| compound | symmetry | system | method | remark | cell volume per atom [Å^3/atom] | experimental value |
|---|---|---|---|---|---|---|
| rock salt scandium(III) nitride | - | -1% biaxial strain in the (001) plane | GGA-PBEsol | - | 11.0 | unstrained ScN (Fm-3m): volume = 10.94 Å³/atom (diffraction) |
| W2Co2CuAl3 | Pmmm | - | PET-MAD-S 1.6 (machine-learned potential) | - | 13.2 | - |
| thallium cadmium triiodide | Cmcm | - | GGA-PBE | - | 38.9 | - |
| ferric niobate | I-4m2 | - | MACE-MPA-0 (machine-learned potential) | not the ground state | 13.0 | FeNbO4 (P2/c): volume = 10.82 Å³/atom (diffraction) |